{"compound": "CrAgSeTe", "space_group": "R3m, No. 160", "method": "LDA", "bulk modulus B0 [GPa]": 73}
{"compound": "half-Heusler NiTiGe", "space_group": "F-43m, No. 216", "method": "SevenNet-0+D3(BJ) (machine-learned potential)", "lowest q = 0 optical phonon frequency ν_opt (minus sign if imaginary) [cm-1]": 199.8}
{"compound": "α-Bi2O3", "space_group": "P21/c", "system": "-1.5% biaxial strain in the (010) plane", "method": "r2SCAN", "directional harmonic mean hole mass ⟨1/mh*⟩⁻¹ [m0]": 1.181, "elastic strain energy [meV per atom]": 3.502, "average in-plane normal stress (+ tensile, − compressive) [GPa]": -2.135}
{"compound": "GeSiO4", "space_group": "Cmmm, No. 65", "method": "HSE06", "calculated VBM–CBM gap [eV]": 4.7}
{"compound": "niningerite (magnesium sulfide)", "method": "PBE+D3", "remark": "without LO-TO splitting", "highest optical phonon frequency at Γ [cm-1]": 238, "experimental value": "highest zone-centre phonon 240 cm⁻¹ (infrared spectroscopy)"}
{"compound": "Na6CSe", "space_group": "P-6m2, No. 187", "method": "PET-OMat-S (machine-learned potential)", "lowest q = 0 optical phonon frequency ν_opt (minus sign if imaginary) [cm-1]": 41.55}
{"compound": "VAlCd4O8", "space_group": "P2/m, No. 10", "method": "RPBE", "CBM effective mass [m0]": 0.48}
{"compound": "lutetium tantalate", "space_group": "Imm2, No. 44", "method": "r2SCAN", "ΔE vs. Cmmm order [meV per atom]": 25.64}
{"compound": "InAgAsCl", "space_group": "R3m, No. 160", "method": "MACE-MPA-0 (machine-learned potential)", "elastic constant C44 [GPa]": 7.48}
{"compound": "hcp Li", "space_group": "P63/mmc", "method": "PBE", "product of resistivity and electron mean free path in the ab plane [10⁻¹⁶ Ω m²]": 9.851, "c-axis resistivity–mean free path product [10⁻¹⁶ Ω m²]": 9.331}
{"compound": "BiCa3PO7", "space_group": "I4mm, No. 107", "method": "MACE-MPA-0 (machine-learned potential)", "lowest q = 0 optical phonon frequency ν_opt (minus sign if imaginary) [cm-1]": -326.5}
{"compound": "Sn3HfSe6S2", "system": "free-standing 2D crystal, biaxial strain ε∥ = +1.5%", "method": "PBEsol", "remark": "doubtful: the gap is so narrow that the bands may be inverted", "directional harmonic mean hole mass ⟨1/mh*⟩⁻¹ [m0]": 0.466}
{"compound": "InBr", "space_group": "Cmcm", "system": "+2% uniaxial strain along [100], other dimensions held", "method": "rev-vdW-DF2", "average nearest-neighbor distance [angstrom]": 3.028, "shortest In–neighbor distance in the first coordination shell [angstrom]": 3.028, "d_max from In to its first coordination shell [angstrom]": 3.893}
{"compound": "rocksalt tin monosulfide", "space_group": "Fm-3m, No. 225", "method": "PBEsol", "bulk modulus B0 [GPa]": 61, "experimental value": "SnS (Pnma): bulk modulus 36.6 GPa (synchrotron powder XRD under pressure)"}
{"compound": "Ti2Si3C5", "space_group": "P3m1", "system": "+1.6% uniaxial strain along [1-100]", "method": "PBE", "a-axis lattice constant [angstrom]": 3.216, "lattice parameter c [angstrom]": 13.14, "theoretical density [g cm⁻³]": 3.419, "average nearest-neighbor distance [angstrom]": 1.933, "shortest C–neighbor distance in the first coordination shell [angstrom]": 1.868, "d_max from C to its first coordination shell [angstrom]": 2.100}
{"compound": "FeNiB2", "space_group": "Pmn21", "method": "PBEsol", "near-Fermi-level density of states (DOS, window half-width ≈ 0.4 eV) [states/eV per atom]": 0.420}
{"compound": "ReMoTe4", "space_group": "P-6m2, No. 187", "system": "at 8 gigapascals", "method": "rev-vdW-DF2", "average volume per atom [Å³ per atom]": 22}
{"compound": "BiAsO4", "space_group": "I41/a", "method": "PBEsol", "calculated direct band gap [eV]": 2.950}
{"compound": "Hf2PbSrO6", "space_group": "P4/mmm, No. 123", "method": "PBEsol", "shear modulus (VRH average) [GPa]": 98.54, "VRH-averaged elastic modulus E [GPa]": 249.7, "elastic constant C11 [GPa]": 364.2, "elastic constant C12 [GPa]": 85.60, "elastic constant C13 [GPa]": 85.16}
{"compound": "MgNaAs", "space_group": "P4/nmm, No. 129", "system": "at 1 gigapascals", "method": "GW (G0W0@LDA)", "calculated direct band gap [eV]": 1.761}
{"compound": "h-Al2Ti", "system": "+2.4% strain along [100], no Poisson relaxation", "method": "PW91", "near-Fermi-level density of states (DOS, window half-width ≈ 0.2 eV) [states/eV per atom]": 0.476}
{"compound": "HfZrO4", "space_group": "P-4m2", "system": "+0.75% biaxial strain in the (001) plane", "method": "PET-OMat-S (machine-learned potential)", "lowest q = 0 optical phonon frequency ν_opt (minus sign if imaginary) [cm-1]": 58.67}
{"compound": "Fe4HgCaO8", "space_group": "R3m, No. 160", "method": "PBE", "near-Fermi-level density of states (DOS, window half-width ≈ 0.4 eV) [states/eV per atom]": 0.495, "spin polarization around the Fermi energy [%]": -22.94, "highest spin moment of any atom [μ_B]": 3.529}
{"compound": "Cr2MnFe", "space_group": "P4/mmm", "method": "LDA", "magnetization M [μB per atom]": 0.6}